Computed values

Calculations on zircon-type CeVO4 (-0.8% biaxial strain parallel to (100)) with PBE yield an average volume per atom of 14.5 A^3/atom. Experimentally, unstrained CeVO4 (I41/amd) has a volume of 14.73 Å³/atom (diffraction).
With PBEsol, we obtain for BaCuNiAs2 [No. 119] (remark: doubtful: it includes the strain energy of another functional's geometry) an E_form of -0.58 eV atom⁻¹.
Calculations on an isolated sheet of WTiSe3Te with PBEsol (remark: doubtful) yield an E_vac − E_F of 5.50 eV.
Calculations on TaMoSe2Te2 [No. 187] (+2.4% biaxial strain parallel to (0001)) with rev-vdW-DF2 yield a strain perpendicular to the (0001) plane of -1.446 %.
With r2SCAN, we obtain for Ta3VSe10 [No. 38] (external pressure of 1.5 GPa) a calculated E_g of 0.32 eV.
With rev-vdW-DF2, we obtain for cubic K3Bi (+1% axial strain in the [110] direction) (remark: without LO-TO splitting) a highest phonon wavenumber at q = 0 (without LO–TO splitting) of 113 1/cm.
Calculations on BaSrTi2O6 [No. 38] (+0.5% axial strain in the [100] direction) with rigid-ion Morse (force field) (remark: doubtful) yield an average volume per atom of 12.5 A^3/atom.
With LDA (VWN), we obtain for ErS2 [P4/nmm] a magnetic moment per atom of 0.92 μB per atom.
Calculations on Na2MgSe2 [Ibam] (-2.4% uniaxial strain along [001]) with PET-OMat-S (machine-learned potential) yield an average volume per atom of 25.8 A^3/atom.
Calculations on TeSe [No. 154] (-0.8% biaxial strain parallel to (0001)) with LDA yield an average volume per atom of 27.1 A^3/atom.
Calculations on ZrTaGe2 [No. 25] (external pressure of 5 GPa) with PBEsol yield an average volume per atom of 17.1 A^3/atom.
Calculations on Ba5Bi3 [P63/mcm] with PBEsol yield a cell length a of 10.18 angstrom, a cell length c of 7.760 angstrom, a theoretical density of 6.260 g cm⁻³ and an average nearest-neighbor distance of 3.544 angstrom. In the lab, Ba5Bi3 (P63/mcm) shows a = 10.13, c = 7.79 Å (Mn5Si3 type, X-ray diffraction) and a density of 6.31 g/cm³ (Mn5Si3 type, X-ray diffraction).
Calculations on α-LiAlO2 (external pressure of 6 GPa) with PET-OMat-S (machine-learned potential) yield an average volume per atom of 7.9 A^3/atom. Experimentally, LiAlO2 (P41212) at ambient pressure has a volume of 10.43 Å³/atom (345 K, diffraction).
Calculations on BaO2 [Fm-3m] with PBE yield a density of states N(E) averaged over approximately E_F ± 0.2 eV of 3.139 states/eV per atom, an average band velocity magnitude at E_F of 1.100 10⁵ m/s and a relative energy vs. the I4/mmm polymorph of 813.2 meV atom⁻¹.
Calculations on GeSiN2O [No. 4] (+2.25% biaxial strain parallel to (100)) with PET-OMat-S (machine-learned potential) yield an average volume per atom of 13.6 A^3/atom.
With PBEsol, we obtain for RuCo [R-3m] an E_form of 0.21 eV atom⁻¹.
With r²SCAN+SOC, we obtain for NbWMo2S8 [No. 44] (remark: doubtful: it includes the strain energy of another functional's geometry) an E_form of -1.02 eV atom⁻¹.
Calculations on PdAu [No. 44] with r2SCAN yield a theoretical density of 15.52 g cm⁻³, an average nearest-neighbor distance of 2.820 angstrom, a cell length a of 4.015 angstrom, a lattice constant b of 4.024 angstrom and a cell length c of 16.07 angstrom.
Calculations on PbSnS2 [No. 156] with r2SCAN yield a hole effective mass m_h* harmonically averaged over directions of 0.263 m_0.
With PBEsol, we obtain for Mn2NiMgAl4 [Pmmm] a magnetic moment per atom of 0.55 μB per atom.
With CHGNet 0.3.0 (machine-learned potential), we obtain for W an average volume per atom of 16.2 A^3/atom. In the lab, it shows a volume of 15.85 Å³/atom (diffraction).
With WC, we obtain for La3InB [Pm-3m] a density of states N(E) averaged over approximately E_F ± 0.2 eV of 1.021 states/eV per atom.
With PET-OMat-S (machine-learned potential), we obtain for FePC [R-3m] (remark: doubtful: it includes the strain energy of another functional's geometry) an E_form of 0.37 eV atom⁻¹.
With PBEsol, we obtain for Nb3TiN4 [No. 187] (at the lattice parameters of Nb3VN4) a calculated E_g of 0.00 eV.